Calculated properties

| Crystal | Space group | Case | Theory | Remark | Result | experiment |
|---|---|---|---|---|---|---|
| Hf5SnN8 | R-3m | -3% biaxial strain in the (0001) plane | GGA-PBE | - | unit-cell parameter a 6.261 Å; unit-cell parameter c 15.98 Å; calculated density 10.31 g/cm3; nearest-neighbor distance averaged over all atoms 2.090 Å; shortest Hf–X distance (X in the first shell) 2.051 Å; longest Hf bond length in the first coordination shell 2.180 Å | - |
| Zn4Se3S | Pm-3m | - | GGA-PBEsol | - | volume 17.8 Å³/atom | - |
| Zn4S3Se | P3m1 | - | r2SCAN+D4 | - | low-frequency dielectric constant 8.6 | - |
| Pb2ZrTiO6 | Pmm2 | - | AM05+U | doubtful | hole effective mass (harmonic mean over directions) 0.544 m_e | - |
| lead metastannate | Amm2 | - | PET-MAD-S 1.6 (machine-learned potential) | - | lowest optical phonon frequency at Γ (imaginary shown as negative) -59.87 cm⁻¹ | - |
| Co2NiSi6 | Immm | +1% uniaxial strain along [001] | MACE-MPA-0 (machine-learned potential) | - | elastic strain energy 0.805 meV/atom; axial stress under uniaxial loading (tensile positive) 1.979 GPa | - |
| TlRbO | P4/nmm | - | PBEsol+D3(BJ) | doubtful | electron band mass 0.66 m_e | - |
| alpha-cristobalite SiO2 | P41212 | - | LDA | - | enthalpy of formation -3.14 eV atom⁻¹ | formation enthalpy = -908.3 kJ/mol (298 K) |
| Ir2CoSi6 | P-3m1 | - | GGA-PBE | - | calculated density 7.676 g/cm3; nearest-neighbor distance averaged over all atoms 2.384 Å; unit-cell parameter a 3.953 Å; unit-cell parameter c 9.779 Å; mean distance between the iridium site and the 8 closest atoms 2.466 Å | - |
| Al2GaInP4 | R3m | - | GGA-PBEsol | - | volume 21.5 Å³/atom | - |
| CoMnY2O6 | P-6m2 | - | optB86b-vdW | not the ground state | DOS near E_F (about ±0.2 eV) 0.433 states/eV per atom; spin polarization around the Fermi energy -71.56 %; largest atomic spin magnetic moment 3.479 μB | - |
| HgCdTe2 | R3m | - | PET-OMat-S+D3(BJ) (machine-learned potential) | - | polycrystalline shear modulus in the Voigt-Reuss-Hill approximation 11.81 GPa; modulus of elasticity (Hill average) 32.22 GPa; c11 59.69 GPa; c12 31.53 GPa; c13 27.16 GPa; c33 63.57 GPa | - |
| double perovskite strontium copper tellurate | - | - | GGA-PBEsol | - | volume 12.5 Å³/atom | volume = 12.49 Å³/atom (diffraction) |
| CoSb2Te4 | - | sheet | GGA-PBE | - | DOS near E_F (about ±0.2 eV) 0.433 states/eV per atom; largest atomic spin magnetic moment 0.880 μB | - |
| SnTiCaSrO6 | I-4 | - | revPBE | doubtful | hole effective mass (harmonic mean over directions) 2.300 m_e | - |
| Al10Mn2Tm | Cmcm | - | GGA-PBE | - | enthalpy of formation -0.29 eV atom⁻¹ | - |